Simulation summary

With GGA-PBE, we obtain for an AgW3(0 1 0) slab (space group Cmmm) (t_film = 4.4 Å) (remark: doubtful: it includes the strain energy of another functional's geometry) a surface energy γ of 2.1 J/m2.
With PBE+U, we obtain for RbNiCl3 (space group P63/mmc) a net magnetization of 0.4 μB per atom.
Calculations on a sheet of CrSiTe3 (space group R-3) (3 layers) with rVV10 yield a net magnetization of 0.6 μB per atom.
With HSE06, we obtain for ordered Cd0.5Zn0.5O (space group Pmc21) a calculated band gap Eg of 1.5 eV.
Calculations on neutral V_Cu in Cu2SrGe2 (space group I4/mmm) (25-site supercell) with GGA-PBEsol yield an avg. 1NN radial relaxation around the defect (+ outward, − inward) of -0.045 Å and a maximum displacement of a host atom from its unrelaxed position of 0.099 Å.
With PET-OMat-S (machine-learned potential), we obtain for Fe8CrMnB4Si2 (space group I4/m) a Hill-averaged shear modulus GH of 116.4 GPa, a Young's modulus (Voigt–Reuss–Hill average) of 290.5 GPa, a max. Γ phonon freq. (computed cell) of 591.8 cm^-1, an excess enthalpy over a mechanical mixture of I4/mcm MnFe4B2Si and I4/mcm CrFe4B2Si of 0.834 meV/atom, a Poisson's ratio νH in the Hill approximation of 0.248 and a speed of sound (longitudinal, polycrystalline) of 7.075 km/s.
When AgTi (P4/nmm) is measured, the formation enthalpy is -3.199 kJ/mol (powder, direct synthesis calorimetry). With LDA, we obtain for B11 AgTi (remark: doubtful: it includes the strain energy of another functional's geometry) a ΔEf of 0.0 eV/atom.
With HSE06@PBE, we obtain for a sheet of Ga2TeS (remark: doubtful) an ionization potential (IP) of 5.7 eV.
With PET-OMAD-S (machine-learned potential), we obtain for a SnAgAu2(0 1 0) slab (space group Cmcm) (t_film = 10.2 Å) a surface energy γ of 0.5 J/m2.
With r²SCAN, we obtain for the (001) surface of KSbS2 (space group C2/c) (5.9 Å film) an ionization potential (IP) of 5.1 eV.
With RPBE, we obtain for Ru2TaTi (space group P4/mmm) (remark: doubtful: it includes the strain energy of another functional's geometry) a ΔEf of -0.5 eV/atom.
With PET-OMat-S (machine-learned potential), we obtain for W4TaMo3 (space group Pm) a volume per atom of 17 Å^3/atom.
With GGA-PBE, we obtain for a NaGeNO(1 0 0) slab (space group Pca21) (t_film = 8.4 Å) an ionization potential (IP) of 5.5 eV.
Calculations on AlGa3Sb4 (space group P-43m) with PET-OMat-S (machine-learned potential) yield a volume per atom of 30 Å^3/atom.
With GGA-PBE, we obtain for silicon (space group C2/m) a unit-cell edge length a of 13.90 Å, a b lattice parameter of 3.867 Å and a c lattice constant of 6.361 Å.
Calculations on AgCoGe2 (space group Pmc21) with PET-OMat-S (machine-learned potential) yield a K0 of 93 GPa.
Calculations on neutral O_i in beta-silicon nitride (28-atom supercell, Si-rich conditions) with LDA (remark: doubtful: it includes the strain energy of another functional's geometry) yield a formation energy E_f of 0.8 eV.
With r2SCAN+rVV10, we obtain for a ThCr2Si2-type Rh2BaAs2(1 0 1) slab (t_film = 3.8 Å) a WF of 4.4 eV.
With LDA, we obtain for an epsilon-titanium hydride(1 0 1) slab (t_film = 7.6 Å) a WF of 4.5 eV.
With PBE+D3(BJ), we obtain for TlLuAsCl (space group R3m) an electron effective mass m* of 0.72 m0.
Calculations on a Rh2Ru5(1 0 0) slab (space group C2/m) (t_film = 4.4 Å) with rev-vdW-DF2 yield an average DOS within approximately ±0.2 eV of the Fermi level of 1.558 states/eV per atom.
Experiment gives SnO2 (P42/mnm) an ionisation energy of 7.9 eV. With HSE06@PBE, we obtain for a tetragonal rutile tin dioxide(1 0 0) slab (t_film = 7.2 Å) an ionization potential (IP) of 9.2 eV.
Calculations on neutral Si_Ge in GeSi2O6 (space group C2) (vs. pure elements, 36 atoms/cell) with GGA-PBE (remark: doubtful: it includes the strain energy of another functional's geometry) yield a formation energy E_f of -3.5 eV.
Calculations on Bi2Ag4Ca (space group R-3m) with GGA-PBE yield an average DOS within approximately ±0.4 eV of the Fermi level of 0.172 states/eV per atom.
Calculations on Ga_Al in ordered In0.5Al0.5P (space group P-4m2) (site fraction 1/8) with MACE-MPA-0 (machine-learned potential) yield a substitution energy E_sub of 0.5 eV.
In experiments on bulk C (diamond, Fd-3m), the band gap is 5.5 eV (bulk). With HSE06@PBE, we obtain for the (110) surface of C (space group Fd-3m) (5.0 Å film, hydrogen-capped) a calculated band gap Eg of 3.2 eV.
With GGA-PBEsol, we obtain for a CoRuSi2(0 0 1) slab (space group P21) (t_film = 4.6 Å) a WF of 4.7 eV.
With r2SCAN+rVV10, we obtain for N_O (3-fold site) in AlInO3 (space group Imma) (16.7% N-doped) a net magnetic moment of the simulation cell (spin only) of 1 μ_B and a maximum local spin moment of 0.582 μ_B.
Calculations on the (100) surface of TiWO5 (space group Pmn21) (9.5 Å film) with LDA yield an electron affinity of 5.9 eV.
With PBE+D3(BJ), we obtain for a freestanding sheet of Sb2SeTe2 (space group R3m) (number of layers: 2) (remark: doubtful) an ionization potential (IP) of 4.4 eV.
With LDA, we obtain for a freestanding sheet of TlAuI4 (space group P21/c) (1-layer) an electron affinity of 5.3 eV.
Calculations on Hf_Sn in zinc hexafluorostannate (space group Pm) (site fraction 1/4) with GGA-PBE (remark: doubtful) yield a substitution energy E_sub of -6.6 eV.